Simulation summary

Hf₂TiIr₉ [No. 164]; DFT-r2SCAN; bulk modulus B 309 GPa
PtS [No. 84], -1.5% uniaxial strain along [110]; DFT-PBEsol; softest optical mode frequency at q = 0 (negative if unstable) 70.33 cm-1
SrAl₂C₂ [No. 164], +0.8% biaxial strain in the (0001) plane; DFT-r2SCAN; energy relative to the unstrained structure 1.634 meV/atom; mean in-plane stress (negative in compression) 2.348 GPa
Sr₂AlO₄ [No. 139]; WC (remark: doubtful: the average over energy may be far from the value at the Fermi level itself, and can even change the other way); average DOS within approximately ±0.2 eV of the Fermi level 1.045 states/eV per atom
SrZrP2O8 [C2/m], on the lattice of BaZrP2O8; HSE06+BSE; binding energy of the lowest Q = 0 exciton 1.355 eV; lowest bright exciton energy 4.673 eV; index of refraction at 589 nm (excitons included) 1.793
scheelite-type YVO4 [I41/a], -1% biaxial strain in the (100) plane; DD-RSH-CAM; calculated Eg^dir 5.792 eV [observed: unstrained YVO4 (I41/amd): band gap 3.7 eV (host lattice of activated phosphor)]
CdHgSTe [No. 6]; BEEF-vdW; ΔHf -0.27 eV per atom
CrAu₅ [No. 10]; r²SCAN+rVV10 (remark: not the ground state); total magnetic moment per atom 0.73 μB/atom
ZrInSb₂ [No. 38]; DFT-r2SCAN; density ρ 7.426 g/cm3; average distance from each atom to its closest neighbor 2.919 Å; lattice constant a 4.322 Å; unit-cell parameter b 4.030 Å; unit-cell edge length c 11.55 Å; mean In-site bond distance (CN = 7) 2.973 Å
Ag₂AuTlTiS₄ [No. 111]; DFT-HSE06; calculated Eg^dir 2.768 eV
NaCu3Se2 [P-3m1]; DFT-PBEsol; calculated Eg^dir 1.012 eV
WN₂ [No. 187], -2.4% biaxial strain in the (10-10) plane; DFT-PBEsol; V/N 9.1 Å^3/atom [observed: unstrained WN2 (R-3m): volume 13.18 Å³/atom (diffraction)]